crystal & symmetry & observed & method & remark & calculated band gap [eV] \\
\hline
Ra$_2$TmInSe$_5$ & Cmc2$_1$ & - & HSE06 & 4f levels left out & 2.05 \\
NaPd$_2$Si$_2$ & I4/mmm & - & r2SCAN & - & 0.00 \\
Sc$_2$Si$_2$O$_7$ & P-1 & - & HSE06 & - & 5.58 \\
YBiSe3 & R3m & - & HSE06+D3 & - & 1.42 \\
Y$_{16}$ZrRu$_{15}$O$_{48}$ & P-1 & - & HSE06 & - & 0.00 \\
NdGaTe2 & P21/m & - & HSE06 & 4f levels left out & 1.30 \\
ZrMnB$_4$ & Pbam & - & revTPSS & - & 0.00 \\
Ag$_8$In$_8$Te$_7$Se$_8$I & C2 & - & HSEsol & - & 0.00 \\
ScGa(BO$_3$)$_2$ & R-3 & - & r²SCAN+rVV10 & - & 5.08 \\
chalcopyrite AgGaSe$_2$ & I-42d & band gap 1.8 eV & DD-RSH-CAM with spin-orbit coupling & - & 1.81 \\
BeGeP2 & I-42d & - & r2SCAN & - & 1.14 \\
CaIrB & Pnma & - & r2SCAN & - & 0.00 \\
Sr$_2$EuSbO$_6$ & P2$_1$/c & - & HSE06 & - & 3.64 \\
Y$_7$NbMo$_8$F$_{48}$ & P-1 & - & r²SCAN+U & - & 0.87 \\
MoBe$_8$Si$_7$As$_{12}$P$_4$ & P1 & - & HSE06 & - & 1.40 \\
corundum-type In2O3 & R-3c & optical gap 3.7 eV (corundum (α)) & r2SCAN & - & 1.80 \\
CaMgSiO$_4$ olivine & - & - & HSE06 & - & 6.58 \\
Cu$_2$CdGeSe$_2$S$_2$ & C2 & - & HSE06 & - & 1.20 \\
Ag$_8$Sn$_3$RuTe$_4$S$_8$ & Fmm2 & - & HSE06 & - & 0.61 \\
Rb$_2$TeSe$_4$ & C2/m & - & G0W0 with spin-orbit coupling & - & 1.94 \\
In$_{15}$RhSe$_{16}$S$_8$ & P1 & - & r²SCAN+rVV10 & - & 1.06 \\
Sr$_2$Y$_2$Hf$_2$O$_9$ & P-3c1 & - & HSE06 & - & 5.52 \\
Ag24NbP7Se32 & Cm & - & r²SCANh & - & 1.52 \\
K$_2$Cd(SeO$_4$)$_2$·2H$_2$O & P-1 & - & G0W0 with spin-orbit coupling & - & 6.63 \\
Be$_2$SnGeAs$_4$ & I-4 & - & G0W0 with spin-orbit coupling & - & 1.40 \\
beta-Li$_3$TaO$_4$ & - & smallest direct gap 4.85 eV (diffuse reflectance) & HSE06 & - & 6.30 \\
Cu$_2$MoO$_4$ & Fddd & - & HSE06 & - & 2.54 \\
TaMnPd6 & P4/mmm & - & r2SCAN & - & 0.00 \\
K$_2$Ca$_2$Si$_2$O$_7$ & P-31m & - & HSE06 & - & 6.68 \\
Zn$_4$BeS$_5$ & I-4m2 & - & HSE06 & - & 3.76 \\
Na2HfS3 & C2/m & - & HSE06 & - & 2.96 \\
CdGa$_4$Sb$_4$Se & R3m & - & r2SCAN & - & 0.37 \\